Simulation summary

## BaSrNiGa (space group R3m, No. 160), at 2 GPa
HSE03 results
theoretical E$_{gap}$: 0.00 eV

## ordered Cu$_2$HgSi$_{0.5}$Ge$_{0.5}$S$_4$ (space group Pm, No. 6)
HSE06 results
theoretical E$_{gap}$: 1.47 eV

## strontium disulfide (space group C2/c, No. 15)
LDA results
theoretical E$_{gap}$: 1.33 eV
experimental value: SrS2 (C2/c): band gap = 2.47 eV (nanostructure, diffuse reflectance)

## ThCr2Si2-type GdIr$_2$Si$_2$
HSE06 results
theoretical E$_{gap}$: 0.00 eV

## ordered W$_{0.5}$Mo$_{0.5}$S$_2$ (space group P$\bar{6}$m2, No. 187)
r²SCAN0 results
theoretical E$_{gap}$: 2.11 eV
experimental value: W0.5Mo0.5S2 (alloy, P63/mmc): band gap = 1.4 eV (photoluminescence at ambient conditions)

## WVMo$_2$S$_8$ (space group P$\bar{6}$m2, No. 187), on the lattice of WHfMo2S8
HISS results
theoretical E$_{gap}$: 0.00 eV

## SnGe (space group F-43m), +1.5% biaxial strain in the (001) plane
PBEsol results
theoretical E$_{gap}$: 0.00 eV

## K$_2$CaSnO$_4$ (space group P2/m, No. 10)
PBEsol results
theoretical E$_{gap}$: 2.06 eV

## Mg$_3$Zr$_2$Ru (space group P4/mmm, No. 123)
PBEsol results
theoretical E$_{gap}$: 0.00 eV

## ordered Ge$_{0.5}$Si$_{0.5}$C (space group P$\bar{6}$m2, No. 187), -1% uniaxial strain along [11-20]
HSE06+D3(BJ) results
theoretical E$_{gap}$: 2.12 eV

## AgBiOTe (space group P4/nmm, No. 129)
MVS results
theoretical E$_{gap}$: 0.83 eV

## MoPtO$_4$ (space group I4$_1$md, No. 109), on the lattice of MnPtO4
PBEsol+DMFT results
theoretical E$_{gap}$: 0.00 eV